Calculated properties

According to LDA, Ga₄Te₃Se (Pm) has a volume per atom of 28 A^3/atom. At the r2SCAN level, Ag₂La₂Ba₂SeS₅ (Cm) shows a volume per atom of 27 A^3/atom. According to r2SCAN+SOC, the Ta-Co compound Ta₂Co (I4/mcm) (-2% (110) biaxial strain) has a volume per atom of 15 A^3/atom. Measurements on unstrained Ta2Co (I4/mcm) find a volume of 15.49 Å³/atom (diffraction). At the PET-OMat-S (machine-learned potential) level, CdHg3ZnS5 (R3m) (at 0.5 GPa) shows a volume per atom of 25 A^3/atom. At the PBEsol level, TaW2MoP4 (C2) shows a volume per atom of 15 A^3/atom. At the vdW-DF-cx level, LiNa₃B₂F₁₀ (C2/m) shows a volume per atom of 13 A^3/atom. According to PET-OMat-S (machine-learned potential), Y2RuZn2 (I4/mmm) has a volume per atom of 20 A^3/atom. According to LDA, CsCl-type CoSi (Pm-3m) has a volume per atom of 10 A^3/atom.